First-principles data

Compound; Space group; Case; experiment; Method; Remark; Result
HfZrS4; #115; -; -; PET-OMAD-S (machine-learned potential); -; average volume per atom 19.9 Å3/atom
SiSn; #166; -; -; PBEsol; without LO-TO splitting; highest phonon wavenumber at q = 0 (without LO–TO splitting) 446 cm^-1
Ga3AlN4; #215; -; Ga3AlN4 (alloy, P63mc): band gap = 3.95 eV (film, 106 nm, 300 K, spectroscopic ellipsometry); RPBE; -; calculated minimum vertical band gap 2.451 eV
Ba2RuNbO6; #123; +3% (110) biaxial strain; -; PBEsol; -; "density of states within about 0.2 eV of the Fermi energy 0.317 states/eV per atom; spin polarization around the Fermi energy -16.89 %; largest on-site spin moment 0.613 μB; energy difference ΔE with respect to the unstrained lattice 23.05 meV/atom; mean in-plane stress σ∥ (positive = tensile) 9.057 GPa"